First-principles data

Compound	Symmetry	System	Functional	Mean atomic volume [Å3/atom]	measured
W2Mo2Te5SSe2	Cm	(100) in-plane biaxial strain of -2.4%	r2SCAN+rVV10	22.6	-
Ca3GaN3	P4/mmm	-	MACE-MPA-0 (machine-learned potential)	16.5	-
TaWTiN3	Cm	uniaxially strained by +1% along [010]	GGA-PBE	10.3	-
θ-TaN	P-6m2	at 9 gigapascals	GGA-PBEsol	10.4	TaN (P-6m2) at ambient pressure: volume 10.78 Å³/atom (diffraction)
BaTeO3	P2_1/m	-	GGA-PBEsol	18.1	volume 18.76 Å³/atom (diffraction)
La4CuInO8	C2/m	-	SevenNet-0 (machine-learned potential)	15.3	-
orthorhombic Sb2Se3	Pnma	+1% biaxial strain in the (100) plane	r2SCAN+D3(BJ)	27.9	unstrained Sb2Se3 (Pnma): volume 26.92 Å³/atom (diffraction)
cubic BN	-	-	AM05	5.9	volume 5.91 Å³/atom (diffraction)